{"formula": "CuPt-ordered InGaP2", "sg": "R3m", "case": "-0.75% biaxial strain in the (0001) plane", "xc": "GFN1-xTB (tight binding)", "V/N [Å^3/atom]": 23.9}
{"formula": "Pb2STe", "sg": "R-3m", "xc": "PET-OMat-S (machine-learned potential)", "V/N [Å^3/atom]": 31.0}
{"formula": "cubic sodium tetrathioantimonate", "case": "-1% axial strain in the [111] direction", "xc": "PBEsol", "V/N [Å^3/atom]": 22.4, "measured": "unstrained Na3SbS4 (P-421c): volume = 23.39 Å³/atom (diffraction)"}
{"formula": "Sc2AuZnGe2", "sg": "Pmm2", "xc": "vdW-DF", "V/N [Å^3/atom]": 19.1}
{"formula": "CdSn2MgO4 (cadmium tin magnesium oxide)", "sg": "Pmm2, #25", "case": "at 6 GPa", "xc": "r2SCAN+D3(BJ)", "V/N [Å^3/atom]": 14.6}
{"formula": "BaPbTi2O6", "sg": "Cm", "xc": "PBEsol", "remark": "doubtful: it relaxed to a cell whose proportions differ from the given one's by over 8%", "V/N [Å^3/atom]": 12.5}
{"formula": "barium diiodide", "sg": "Fm-3m, #225", "xc": "PBE", "V/N [Å^3/atom]": 48.6, "measured": "BaI2 (Pnma): volume = 42.18 Å³/atom (diffraction)"}
{"formula": "GaGe2InTe5", "sg": "P3m1, #156", "xc": "rev-vdW-DF2", "V/N [Å^3/atom]": 28.2}
{"formula": "rhombohedral yttrium oxide fluoride", "case": "+1.2% equibiaxial strain in (0001)", "xc": "PET-MAD-S 1.6 (machine-learned potential)", "V/N [Å^3/atom]": 13.3, "measured": "unstrained YOF (R-3m): volume = 13.10 Å³/atom (diffraction)"}
{"formula": "Li2NbBiO6 (lithium niobium bismuth oxide)", "sg": "R-3, #148", "case": "-1% equibiaxial strain in (11-20)", "xc": "PET-MAD-S 1.6 (machine-learned potential)", "V/N [Å^3/atom]": 11.0}
{"formula": "HgZn4S5 (mercury zinc sulfide)", "sg": "R3m, #160", "xc": "Stillinger-Weber (force field)", "V/N [Å^3/atom]": 20.8}
{"formula": "SmSI-type hafnium chloronitride", "xc": "PBE+D3(BJ)", "V/N [Å^3/atom]": 17.0}
{"formula": "Al-W compound AlW", "sg": "Cmm2, #35", "xc": "PBE", "V/N [Å^3/atom]": 15.8}
{"formula": "antifluorite dilithium selenide", "sg": "Fm-3m, #225", "xc": "vdW-DF-C09", "V/N [Å^3/atom]": 18.0, "measured": "volume = 18.05 Å³/atom (diffraction)"}
{"formula": "Al2PAs", "sg": "R3m, #160", "case": "+0.75% axial strain in the [11-20] direction", "xc": "PBE+D4", "V/N [Å^3/atom]": 21.6}
{"formula": "rutile niobium(IV) oxide", "sg": "P4_2/mnm, #136", "xc": "PBE", "V/N [Å^3/atom]": 12.0, "measured": "NbO2 (I41/a): volume = 11.69 Å³/atom (diffraction)"}
{"formula": "FeNi", "sg": "R-3m", "xc": "PBEsol", "V/N [Å^3/atom]": 10.8, "measured": "FeNi (P4/mmm): volume = 11.49 Å³/atom (diffraction)"}
{"formula": "YScAlN3 (yttrium scandium aluminum nitride)", "sg": "P3m1, #156", "xc": "PET-MAD-S 1.6 (machine-learned potential)", "V/N [Å^3/atom]": 11.4}
{"formula": "Ca-Y-Ag compound CaY6Ag", "sg": "P-6m2, #187", "xc": "r2SCAN", "V/N [Å^3/atom]": 31.2}
{"formula": "BaZrS2 (barium zirconium sulfide)", "sg": "R-3m, #166", "case": "+2.25% axial strain in the [1-100] direction", "xc": "PBE", "V/N [Å^3/atom]": 23.7}
{"formula": "1T-HfS2", "sg": "P-3m1", "case": "-1.2% biaxial strain in the (0001) plane", "xc": "LDA", "V/N [Å^3/atom]": 20.3}
{"formula": "hafnium(IV) silicate", "sg": "Pmma, #51", "xc": "PBEsol", "V/N [Å^3/atom]": 22.7, "measured": "HfSiO4 (I41/amd): volume = 10.73 Å³/atom (diffraction)"}
{"formula": "Li4SbTaO6", "sg": "C2, #5", "xc": "MACE-MPA-0 (machine-learned potential)", "V/N [Å^3/atom]": 10.9}
{"formula": "LaMn4Zn8", "sg": "I4/mmm", "xc": "PBEsol", "V/N [Å^3/atom]": 15.1}
{"formula": "antifluorite dilithium telluride", "xc": "r2SCAN", "V/N [Å^3/atom]": 23.0, "measured": "volume = 22.93 Å³/atom (diffraction)"}
{"formula": "Mn4Ir3RhSi4 (manganese iridium rhodium silicide)", "sg": "Pm, #6", "case": "-0.8% axial strain in the [010] direction", "xc": "PET-OMat-S (machine-learned potential)", "V/N [Å^3/atom]": 13.9}
{"formula": "diniobium pentoxide", "sg": "Pmmn, #59", "case": "+0.75% equibiaxial strain in (010)", "xc": "r2SCAN", "V/N [Å^3/atom]": 14.1, "measured": "unstrained Nb2O5 (C2/c): volume = 11.91 Å³/atom (diffraction)"}
{"formula": "GeSi9", "sg": "Cm", "case": "-1% uniaxial strain along [010]", "xc": "PET-MAD-S 1.6 (machine-learned potential)", "V/N [Å^3/atom]": 20.3}
{"formula": "nickelous oxide", "sg": "Fm-3m, #225", "case": "-0.75% equibiaxial strain in (001)", "xc": "rev-vdW-DF2", "remark": "not the ground state", "V/N [Å^3/atom]": 8.9, "measured": "unstrained NiO (Fm-3m): volume = 9.12 Å³/atom (diffraction)"}
{"formula": "RbO3Br", "sg": "R3m", "xc": "PET-OMAD-S (machine-learned potential)", "V/N [Å^3/atom]": 17.8}
{"formula": "InGaAl4N6 (indium gallium aluminum nitride)", "sg": "P3m1, #156", "case": "-0.75% equibiaxial strain in (0001)", "xc": "PBEsol", "V/N [Å^3/atom]": 11.3}
{"formula": "ScAlN2 (scandium aluminum nitride)", "sg": "Pmmn, #59", "xc": "PBE", "V/N [Å^3/atom]": 10.0}